DFT results

| Formula | Symmetry | System | observed | Method | Remark | Result |
|---|---|---|---|---|---|---|
| Cl6 Cs2 Cu1 Mn1 | I4/mmm | - | - | r2SCANh | the magnetic order is undecided | largest atomic moment 4.31 μB; magnetisation 0.18 T; lead of parallel spins over the best other order 0.0 meV per magnetic atom |
| Ca3Si2O7 | P21/c | - | - | DFT-r2SCAN | - | shear modulus 48 GPa; Young's modulus 123 GPa |
| Al5 Hf1 Ni2 | I4/mmm | (116)-oriented surface, NM calculation | - | DFT-r2SCAN | - | work function 4.26 eV |
| NaAlPH | P3m1 | - | - | DFT-r2SCAN | - | shear modulus 28 GPa; Young's modulus 68 GPa |
| Mg4 Mo2 O9 | C2/c | - | - | r2SCAN+U | - | bulk modulus 156 GPa |
| Al12 Fe7 | P-1 | - | - | DFT-r2SCAN | - | largest atomic moment 2.40 μB; magnetisation 0.00 T; size of the spin polarisation at Fermi level 0.00 %; lead of parallel spins over the best other order -6 meV per magnetic atom |
| Gd3 N1 Se3 | Pnma | - | - | r2SCAN+rVV10 | - | formation energy -2.12 eV/atom |
| La5 Sb3 | P63/mcm | - | - | DFT-r2SCAN | - | density 6.63 g/cm³; energy above competing phases 15 meV/atom; cohesive energy 4.59 eV/atom; states at Fermi level 0.80 per eV per atom |
| Ge3 Mg4 Sr1 | P4/mmm | - | - | DFT-r2SCAN | - | shear modulus 44 GPa; Young's modulus 103 GPa |
| Ho2 Th1 | R-3m | (10-14)-oriented surface | - | DFT-r2SCAN | - | work function 3.32 eV |
| Ge2 Mn2 Nd1 | I4/mmm | - | ordered moment = 2.7 μB (for Mn, 2 K, neutron diffraction), saturation moment per atom = 1.2 μB (ThCr2Si2 type, powder, 4.2 K, at 20 kOe, Faraday method) | DFT-r2SCAN | 4f moments left out | largest atomic moment 3.65 μB; magnetisation 0.00 T; size of the spin polarisation at Fermi level 0.00 %; lead of parallel spins over the best other order -76.1 meV per magnetic atom |
| Cd5 Se4 Te1 | I-4m2 | - | - | DFT-r2SCAN | - | shear modulus 15 GPa; Young's modulus 41 GPa |